Sc6RuSe2 (space group P-62m) by hybrid DFT (HSE06) -> density of states within about 0.4 eV of the Fermi level 0.639 states/eV per atom
CaY3Al8 (space group R3m), gallium atom occupying an aluminum lattice site (site 3 of 4), 1 out of 32 by DFT (r2SCAN) -> density of states within about 0.4 eV of the Fermi level 0.495 states/eV per atom
Hf5Fe2Au (space group I4/mcm), niobium atom occupying a hafnium lattice site (14-fold site), 1 out of 20 by DFT (r2SCAN) -> density of states within about 0.4 eV of the Fermi level 0.826 states/eV per atom
Zr7C3N4 (space group C2/m), neutral vacant zirconium site (site 1 of 4), supercell size: 42 atoms by hybrid DFT (HSE06) -> density of states within about 0.4 eV of the Fermi level 0.205 states/eV per atom
SrRhAl4Si2 (space group P4/mmm), mercury atom occupying an aluminum lattice site, 1 out of 16 by hybrid DFT (HSE06) -> density of states within about 0.4 eV of the Fermi level 0.181 states/eV per atom
Mg2Ir3Zn3 (space group Amm2), silver atom occupying an iridium lattice site (site 2 of 2), 1 out of 9 by BLYP -> density of states within about 0.4 eV of the Fermi level 0.362 states/eV per atom
ordered Hf0.2Ti0.8C (space group C2/m) by DFT (PBEsol) -> density of states within about 0.4 eV of the Fermi level 0.159 states/eV per atom
B7N5P2 (space group R3m) by GFN1-xTB (tight binding) -> density of states within about 0.4 eV of the Fermi level 0.038 states/eV per atom
MnFe2Pt2Ni5 (space group P4mm), gallium atom occupying a nickel lattice site (site 5 of 5), dopant: Ga, 20% by hybrid DFT (HSE06) (remark: doubtful: the cell isn't fully relaxed) -> density of states within about 0.4 eV of the Fermi level 0.335 states/eV per atom, spin polarisation near the Fermi level -29.35 %, net spin moment of the cell 13.93 μB, largest spin moment on one atom 4.178 μB
Fe7Al2 (space group P-3m1), neutral vacant iron site (next to 8 Fe), supercell size: 36 atoms by hybrid DFT (HSE06) -> density of states within about 0.4 eV of the Fermi level 0.334 states/eV per atom, spin polarisation near the Fermi level -24.50 %, net spin moment of the cell 70.9 μB, largest spin moment on one atom 2.917 μB
PtPd6Ag (space group Fm-3m) by hybrid DFT (HSE06) -> density of states within about 0.4 eV of the Fermi level 0.984 states/eV per atom
ScFe4Al8 (space group I4/mmm) by SCAN+rVV10 -> density of states within about 0.4 eV of the Fermi level 0.463 states/eV per atom, spin polarisation near the Fermi level -35.49 %, largest spin moment on one atom 1.893 μB [lab value: ordered moment 1.19 μB (single crystal, for Fe, 8 K, single-crystal neutron diffraction)]